At the DFT (LDA) level, ordered GaP0.25As0.75 (space group R3m) shows a calculated smallest direct gap of 0.542 eV. When GaP0.25As0.75 (alloy, F-43m) is measured, the band gap is 1.72 eV (film, photoluminescence).

According to DFT (r2SCAN), Al2PAs (space group R3m) (+1.5% biaxial strain in the (0001) plane) has a calculated smallest direct gap of 2.515 eV.

According to DFT-PBEsol, MgCN2 (space group I-42d) has a calculated smallest direct gap of 4.329 eV.

According to rev-vdW-DF2, 2H-MoTe2 ((0001) biaxial strain, ε = +1%) has a calculated smallest direct gap of 0.951 eV. When unstrained MoTe2 (P63/mmc) is measured, the smallest direct gap is 1.03 eV (room-temperature photoluminescence).

According to hybrid DFT (HSE06), LiYS2 (space group I-42d) has a calculated smallest direct gap of 4.188 eV.

According to evGW@r2SCAN, K2FBr (space group R-3m) has a calculated smallest direct gap of 7.854 eV.

At the CAM-B3LYP+SOC level, Cd2GeSe4 (space group I-42m) (+2.4% biaxial strain in the (001) plane) shows a calculated smallest direct gap of 4.562 eV.

According to DFT-PBEsol, SnO2 (tin oxide) (space group Pbca) ((001) biaxial strain, ε = +0.5%) has a calculated smallest direct gap of 0.833 eV. As measured, unstrained SnO2 (P42/mnm) has a band gap of 3.5 eV (approximate).

According to GW (G0W0@PBE), Rb2SeBr4 (space group I4/mmm) (+2% biaxial strain in the (110) plane, other dimensions held) has a calculated smallest direct gap of 3.960 eV.

At the hybrid DFT (HSE06) level, Ga2Se2Te (space group I41md) shows a calculated smallest direct gap of 2.685 eV.

According to DD-RSH-CAM, C2H3AgClN (space group P21/m) (at 1.5 GPa) has a calculated smallest direct gap of 5.913 eV.

According to BLYP, CdPb3Sn2S6 (cadmium lead tin sulfide) (space group Pm) (1.5 GPa) has a calculated smallest direct gap of 0.533 eV.

At the evGW0@r2SCAN level, ZnWO4 (space group P2/c) (+1.2% uniaxial strain along [001]) shows a calculated smallest direct gap of 4.945 eV.

At the r2SCANh level, TiSi4C5 (space group I-4) ((001) biaxial strain, ε = +1.2%) shows a calculated smallest direct gap of 2.875 eV.

At the HISS level, BaCdO2 (barium cadmium oxide) (space group P3121) (with the lattice vectors of BaZnO2) shows a calculated smallest direct gap of 3.963 eV.

According to HSE12+SOC, Lu5ScWO12 (lutetium scandium tungsten oxide) (space group P1) has a calculated smallest direct gap of 4.885 eV.

At the sX-LDA level, Pb2P2Te5 (space group P-3m1) shows a calculated smallest direct gap of 0.438 eV.

According to hybrid DFT (HSE06), CaSb2ZrO6 (space group R3) has a calculated smallest direct gap of 4.554 eV.

According to hybrid DFT (HSE06), HfPt2O6 (hafnium platinum oxide) (space group P-31m) has a calculated smallest direct gap of 3.368 eV.

According to DFT-PBEsol, Rb3GaH6 (space group Fm-3m) has a calculated smallest direct gap of 2.039 eV.

At the TASK level, RbLaSeTe (space group R3m) (on the lattice of CsLaSeTe) shows a calculated smallest direct gap of 3.446 eV.

At the r2SCAN+rVV10+SOC level, Ba3SeTe2 (space group Immm) shows a calculated smallest direct gap of 2.074 eV.

According to hybrid DFT (HSE06), K2CaPbBr6 (potassium calcium lead bromide) (space group R3) has a calculated smallest direct gap of 4.814 eV.

At the evGW0@r2SCAN level, γ-InSe (space group R3m) shows a calculated smallest direct gap of 1.380 eV. Experimentally, InSe (R3m) has a smallest direct gap of 1.35 eV (rhombohedral).

At the hybrid DFT (HSE06) level, Ag2SnPbBr6 (space group Cm) (+2% biaxial strain in the (001) plane) shows a calculated smallest direct gap of 3.716 eV.

At the GW (G0W0@PBEsol) level, YAuS2 (space group C2/m) (on the lattice of YAuSe2) shows a calculated smallest direct gap of 3.730 eV.

According to hybrid DFT (HSE06), half-Heusler HfPtGe ((111) biaxial strain, ε = +0.8%) has a calculated smallest direct gap of 1.880 eV.

At the rev-vdW-DF2 level, Zn3HgW2O8 (zinc mercury tungsten oxide) (space group P1) shows a calculated smallest direct gap of 1.337 eV.

According to HSE06+D3(BJ), SnZr2S3Se3 (space group P3m1) has a calculated smallest direct gap of 1.907 eV, a shear modulus (Hill average) of 29.40 GPa, a Young's modulus (Hill average) of 71.97 GPa, an elastic constant C11 of 136.8 GPa, an elastic constant C12 of 30.40 GPa and an elastic constant C13 of 13.10 GPa.

According to hybrid DFT (HSE06), ecandrewsite (ZnTiO3) has a calculated smallest direct gap of 4.780 eV. As measured, it has a band gap of 3.06 eV.

According to hybrid DFT (HSE06), Cs2HfCl6 (cesium hafnium chloride) (space group Fm-3m) has a calculated smallest direct gap of 5.651 eV. When it is measured, the optical gap is 5.6 eV (powder, photoluminescence excitation maximum of the intrinsic 375 nm emission).

According to hybrid DFT (HSE06), KLi2As (potassium lithium arsenide) (space group R3m) (with the lattice vectors of KLi2P) has a calculated smallest direct gap of 0.881 eV.